Calculated properties

[r2SCAN+D3(BJ)] Ga1 In1 S3 in Cmc2_1, orthorhombic: maximum distance from S to its first-shell neighbors = 2.675 Å
[GGA-PBEsol] Bi4O7 in P-1, +1% biaxial strain in the (001) plane: lowest zone-centre optic mode frequency (negative when imaginary) = 42.43 cm⁻¹
[r²SCAN] Al1 Ge1 Ni1 in F-43m, cubic, under 12 GPa (remark: without LO-TO splitting): ω_max(Γ) = 337 cm⁻¹
[r2SCAN+SOC] η-AuSn4 in Ccce, orthorhombic, +1.6% biaxial strain parallel to (010): volume per atom = 25.7 Å³/atom [experimental value: unstrained AuSn4 (Aea2): volume = 24.84 Å³/atom (diffraction)]
[HSE06] Pd1 Ru1 Zn2 in Fm-3m, cubic (remark: without LO-TO splitting): ω_max(Γ) = 219 cm⁻¹
[HSE06] Ca4 O8 Si1 Ti1 in Cmmm, orthorhombic: volume per atom = 11.4 Å³/atom
[GGA-PBEsol] Ca1 Ge1 Se4 Zn1 in I-4, tetragonal: m_e* = 0.31 m_0
[r²SCAN] Nb1 O6 Ta2 W1 in R3, rhombohedral: volume per atom = 11.3 Å³/atom
[RPA@r2SCAN] InGe in P4/mmm: ΔH_f = 0.30 eV per atom
[HSE06] Bi1 F3 Fr2 H3 Rb1 in Fmm2, orthorhombic: maximum phonon frequency at Γ (simulation cell) = 1378 cm⁻¹
[MACE-MPA-0 (machine-learned potential)] Be5 S1 Te4 in Imm2, orthorhombic: ΔH_f = -0.46 eV per atom
[r2SCAN+SOC] Pt2CuAl in P4/mmm: ΔH_f = -0.72 eV per atom